crystal; space group; system; method; result; expt.
Mg3Zn3S5Se; P3m1; -; LAK; mean electron effective mass 0.26 electron masses; -
LaGdCuO4; I4mm; +1.5% biaxial strain in the (001) plane; PBE; strain normal to the (001) plane -0.796 %; -
RhPt; P4/mmm; -0.8% biaxial strain in the (110) plane; optB88-vdW; volume 15 Å³ per atom; -
rock-salt AlN; -; -; LDA; computed smallest direct gap 5.741 eV; AlN (F-43m): smallest direct gap = 5.93 eV (film, spectroscopic ellipsometry)
LuGaO3; P63/mmc; +1% biaxial strain in the (0001) plane, other dimensions held; LDA; computed smallest direct gap 2.647 eV; -
ordered MoS0.5Se1.5; P2/m, monoclinic; applied [010]–[001] shear of +4.5%; PBE+D3(BJ); "energy relative to the unstrained cell 2.601 meV/atom; shear stress 0.908 GPa"; -
4H-ZnS; -; +1.6% (10-10) biaxial strain, out-of-plane dimension fixed; PBEsol; computed smallest direct gap 1.932 eV; unstrained ZnS (4H, P63mc): band gap = 3.85 eV
monoclinic LiYO2; -; -; PBEsol; "shortest distance from Y to its first shell of neighbours 2.195 Å; longest distance from Y to its first shell of neighbours 2.326 Å"; -
Ti2CO2; I-4m2, tetragonal; at a pressure of 8 GPa; BLYP; lowest optical phonon at the zone centre (negative if imaginary) 161.1 cm⁻¹; -
ordered Ga0.5Al0.5N; P3m1, trigonal; uniaxial [0001] strain of +1%; PBEsol; static dielectric constant 10; -
manganese lanthanum yttrium oxide MnLaYO4; I4mm, tetragonal; -; PBE; volume 13 Å³ per atom; -
Al4SbPAs2; Pm, monoclinic; -3% (001) biaxial strain, out-of-plane dimension fixed; GFN1-xTB (tight binding); "energy relative to the unstrained cell 19.70 meV/atom; mean in-plane stress, positive in tension -4.705 GPa"; -